DFT results

compound & symmetry & theory & result & measured \\
\hline
CsCl-type YCu & - & r2SCAN+rVV10 & ΔE$_f$ -0.2 eV per atom & formation enthalpy = -39 kJ/mol \\
DyCu4Ag & F-43m & r2SCAN & minimum over directions of the r2SCAN phonon-limited resistivity ρ at 300 K 30.36 μΩ·cm; ratio of the largest to the smallest principal resistivity calculated with r2SCAN 1.00; electrical resistivity due to phonon scattering at 77 K, calculated with Ziman's formula and the r2SCAN functional 5.18 μΩ·cm; temperature coefficient of the phonon-limited resistivity at 300 K in r2SCAN 0.356 % per K; r2SCAN Drude scattering time τ at 300 K 14.5 fs; r2SCAN plasma frequency 3.34 eV & - \\